crystal; space group; system; experiment; method; result
ordered Mg0.5Zn0.5O; Pmn21; Cu replacing Zn (Cu_Zn), on 1 of 8 sublattice sites; -; DFT (PBE); "lattice constant a 3.304 Å; lattice constant b 5.686 Å; lattice constant c 5.221 Å; mean distance from the doped site to its 4 nearest neighbours 2.014 Å; change in volume per atom -0.133 %"
LaPd2Sb2; P4/nmm; -; a = 4.568, c = 10.266 Å (polycrystal); DFT (PBEsol); "lattice constant a 4.627 Å; lattice constant c 10.40 Å"
ordered Ga0.5Al1.5O3; R3; Ge replacing Ga (Ge_Ga), on 1 of 4 sublattice sites; -; DFT (PBE); "lattice constant a 4.892 Å; lattice constant c 13.28 Å; mean distance from the doped site to its 6 nearest neighbours 2.103 Å; change in volume per atom 1.101 %"
NiFe2MnB2; Fmm2; -; -; DFT (PBEsol); "lattice constant a 4.176 Å; lattice constant b 7.078 Å; lattice constant c 7.056 Å"